Simulation summary

[GFN1-xTB (tight binding)] GaAl4P5 (space group Imm2), -1% uniaxial strain along [010]: mean atomic volume = 21.5 Å3/atom
[PBEsol] ZrWN₂ (space group #166), at 10 GPa: mean atomic volume = 10.5 Å3/atom
[PBEsol] calcite-type barium carbonate: mean atomic volume = 16.7 Å3/atom; vs observed: BaCO3 (Pnma): volume 15.19 Å³/atom (diffraction)
[PBE] ScZr₂TaO₈ (space group #82): mean atomic volume = 11.4 Å3/atom
[PBEsol] Ge₄S₂SeTe (space group #8): mean atomic volume = 21.9 Å3/atom
[PBE+D3(BJ)] Hf3Zr2S5Te5 (space group P3m1): mean atomic volume = 25.1 Å3/atom
[PBE] TaVCN (space group #156), (101̄0) biaxial strain, ε = +3%: mean atomic volume = 10.7 Å3/atom
[r2SCAN] MgSnN2 (space group R3m): mean atomic volume = 14.1 Å3/atom
[LDA] WMoTe4 (space group P-6m2), -1% biaxial strain in the (0001) plane: mean atomic volume = 23.5 Å3/atom
[PBE] YSc₂InN₄ (space group #139): mean atomic volume = 12.9 Å3/atom
[LAK] CuBiO₂ (space group #71), (010) biaxial strain, ε = -1.5%: mean atomic volume = 17.0 Å3/atom
[PET-OMAD-S (machine-learned potential)] TaNbO₅ (space group #26): mean atomic volume = 17.5 Å3/atom